Computed values

GeSi5N8 (space group I-4, tetragonal)
functional: HSE06@PBE
computed E_g: 5.06 eV

lanthanum aluminum oxide (space group I4/mcm, tetragonal)
functional: PET-OMat-S (machine-learned potential)
cell volume per atom: 11.1 Å3/atom
expt.: LaAlO3 (Pm-3m): volume 11.08 Å³/atom (diffraction)

Au (space group Fm-3m)
functional: LAK
remark: doubtful
mean density of states in a window of roughly ±0.2 eV centred on E_F: 0.279 states/eV per atom

AlB5N6 (space group R32, rhombohedral), -2% biaxial strain in the (0001) plane
functional: PBE0@PBE
computed E_g: 6.03 eV

SnSi2S6 (space group C2, monoclinic)
functional: DFT-PBE
reciprocal of the direction-averaged inverse hole effective mass: 1.764 m0

NbTaCN (space group Pm, monoclinic), +1.5% uniaxial strain along [100]
functional: LAK
mean density of states in a window of roughly ±0.2 eV centred on E_F: 0.474 states/eV per atom

indium tin niobium oxide InSn2NbO6 (space group P4/mmm, tetragonal), on the lattice of InPb2NbO6
functional: DFT-PBE
reciprocal of the direction-averaged inverse hole effective mass: 0.702 m0

vanadium platinum sulfide VPtS4 (space group P2/m, monoclinic)
functional: PBE+D3(BJ)
cell volume per atom: 17.4 Å3/atom